Calculated properties

As measured, PbTe (Fm-3m) has a volume of 33.90 Å³/atom (diffraction).
Task: estimate the DFT (r2SCAN) result for rock salt PbTe [Fm-3m].
Answer: volume 34.7 Å³ per atom

Q: What does DFT (PBEsol) give for pyrite-type As2Ni [Pa-3]?
A: The density of states within about 0.4 eV of the Fermi level is 0.278 states/eV per atom, the shear modulus (Hill average) is 62.66 GPa, the Young's modulus (Hill average) is 162.6 GPa, the elastic constant C11 is 271.9 GPa, the elastic constant C12 is 64.49 GPa and the elastic constant C44 is 44.17 GPa.

Task: estimate the DFT-LDA result for YGaN2 [P3m1] (-2.25% biaxial strain in the (11-20) plane).
Answer: energy relative to the unstrained cell 8.374 meV/atom and mean in-plane stress, positive in tension -3.890 GPa

Task: estimate the DFT (r2SCAN) result for TaW2MoC4 [Pmm2].
Answer: formation energy -0.25 eV per atom

Task: estimate the DFT (r2SCAN) result for perovskite CaCsF3.
Answer: volume 18.5 Å³ per atom

Task: estimate the GFN1-xTB (tight binding) result for zinc blende AlP [F-43m] (-1% biaxial strain in the (001) plane).
Answer: energy relative to the unstrained cell 1.366 meV/atom and mean in-plane stress, positive in tension -1.050 GPa

Experimentally, Al2Cu (I4/mcm) has a volume of 14.96 Å³/atom (diffraction).
Q: What does DFT (PBEsol) give for theta-Al2Cu [I4/mcm]?
A: The volume is 14.5 Å³ per atom.

Q: What does DFT (PBEsol) give for Ga2AlSb3 [I-4m2] (remark: without LO-TO splitting)?
A: The highest zone-center phonon is 327 cm⁻¹.

Task: estimate the PBEsol on HSE06 bands with spin–orbit coupling result for GeMgN2 [R-3m] (-1.5% biaxial strain in the (0001) plane).
Answer: electron mobility at 300 K (mean over directions) 458.6 cm²/(V s), electron mobility at 300 K (in the strained plane, on average) 503.7 cm²/(V s), electron mobility at 300 K (normal to the strained plane) 368.3 cm²/(V s), hole mobility at 300 K (mean over directions) 78.94 cm²/(V s), hole mobility at 300 K (in the strained plane, on average) 108.7 cm²/(V s) and hole mobility at 300 K (normal to the strained plane) 19.47 cm²/(V s)

As measured, MoNTa (P4/nmm) has a volume of 12.34 Å³/atom (diffraction).
Task: estimate the DFT-LDA result for MoNTa [P4/nmm].
Answer: volume 11.9 Å³ per atom

Experiment gives NZr (Fm-3m) a volume of 11.99 Å³/atom (diffraction).
Q: What does PBEsol+SOC give for rock salt NZr?
A: The volume is 11.8 Å³ per atom.

Task: estimate the DFT (PBEsol) result for w-BN [P63mc] (+0.75% shear strain between [11-20] and [0001]).
Answer: electron effective mass 0.41 electron masses